Ni-Cu-Al compound NiCu2Al5 in Pmm2 by DFT-PBE => electronic density of states near the Fermi level (within about 0.2 eV) 0.385 states/eV per atom
indium(II) sulfide in P63/mmc by PBE+D3(BJ) => V/N 26.3 Å^3/atom [experiment: InS (Pnnm): volume 23.29 Å³/atom (diffraction)]
Al3 As1 P2 in P3m1 by DFT (LDA) => V/N 20.8 Å^3/atom
Al1 Bi1 C2 Ti4 in P-6m2 by PET-MAD-S 1.6 (machine-learned potential) => E_f -0.71 eV atom⁻¹
boron antimonide, freestanding sheet by PBEsol+D3(BJ) => lowest zone-center optical phonon frequency (negative if imaginary) 113.9 cm^-1
cubic barium difluoride in Fm-3m by DFT-PBEsol => ⟨d_NN⟩ 2.670 Å, cell length a 6.166 Å, mean distance between the barium site and the 8 closest atoms 2.670 Å [experiment: a = 6.197 Å (X-ray powder diffraction standard)]
LaLuAl2O6 in R3 by optB88-vdW => conduction-band effective mass 1.45 m0
tungsten disulphide in P63/mmc, uniaxial [1-100] strain of +4.5% by DFT (LDA) => lowest zone-center optical phonon frequency (negative if imaginary) 29.85 cm^-1
ScPb2TaO6 in Amm2, +1.5% biaxial strain in the (100) plane by SevenNet-0+D3(BJ) (machine-learned potential) => V/N 14.1 Å^3/atom
rock-salt zirconium mononitride in Fm-3m by DFT (r2SCAN) => electronic density of states near the Fermi level (within about 0.2 eV) 0.327 states/eV per atom, average band velocity magnitude at E_F 10.38 10⁵ m/s, shear modulus (VRH average) 157.6 GPa, Hill Young's modulus E_H 394.4 GPa, elastic stiffness constant C11 561.3 GPa, elastic stiffness constant C12 115.7 GPa [experiment: shear modulus 157 GPa (cubic rocksalt), Young's modulus 510 GPa (fcc), C11 471 GPa (rock salt), C12 88 GPa (295 K, neutron scattering)]
CrTaS4 in P-6m2, +4.5% biaxial strain in the (0001) plane, other dimensions held by DFT-PBE => electronic density of states near the Fermi level (within about 0.2 eV) 0.576 states/eV per atom
manganese nickel phosphide (MnNiP) in P-62m, under biaxial strain of -1.2% in the (0001) plane by DFT (LDA) => V/N 10.5 Å^3/atom
Mn-Co-Ni compound MnCoNi in P3m1, under biaxial strain of +3% in the (0001) plane by DFT-PBEsol => V/N 10.7 Å^3/atom
titanium nickel phosphide (Ti4Ni3P8) in P-4m2, under biaxial strain of -2.4% in the (001) plane by PET-OMat-S (machine-learned potential) => V/N 13.2 Å^3/atom
Co-Ag-Cu compound Co5Ag6Cu in P3m1 by EAM (force field) => shear modulus (VRH average) 45.46 GPa, Hill Young's modulus E_H 122.9 GPa, elastic stiffness constant C11 205.8 GPa, elastic stiffness constant C12 118.6 GPa, elastic stiffness constant C13 93.61 GPa, elastic stiffness constant C33 220.9 GPa
Rb2Sr2Cl3I3 in Pmmm by HSE06@PBE => theoretical E_g 4.52 eV
ordered TiNiGe0.5Si1.5 in Pm, under biaxial strain of +1% in the (001) plane by DFT-PBE => electronic density of states near the Fermi level (within about 0.2 eV) 0.639 states/eV per atom, E(ε) − E(0) 1.694 meV per atom, mean in-plane stress (negative in compression) 1.902 GPa
ordered AlAs0.5P0.5 in P-4m2, uniaxial [110] strain of -1.5% by GFN1-xTB (tight binding) => E(ε) − E(0) 0.868 meV per atom, uniaxial normal stress (compression negative) -0.844 GPa
α-tin(II) selenide in Pnma by rev-vdW-DF2 => theoretical E_g 0.51 eV [experiment: band gap 0.9 eV (Pnma, indirect)]
platinum(IV) selenide, freestanding sheet, uniaxially strained in-plane by -1.2%, normal to a shortest lattice vector by GFN1-xTB (tight binding) (remark: doubtful) => conduction-band effective mass 0.42 m0
Hf-Co-Pd-Ga compound Hf6Co8Pd7Ga8 in R3m by DFT-PBE => E_f -0.36 eV atom⁻¹
F2 I2 Sn1 Sr1, freestanding sheet by DFT (r2SCAN) (remark: doubtful) => ionisation energy 6.52 eV
L12 LuPd3 by revPBE => average band velocity magnitude at E_F 4.164 10⁵ m/s
ordered Sn0.5Ge0.5Se in Pmc21, uniaxial [100] strain of -1% by rev-vdW-DF2 => longest Sn–X distance (X = first-shell neighbor) 2.849 Å, strain averaged over the two transverse directions 0.439 %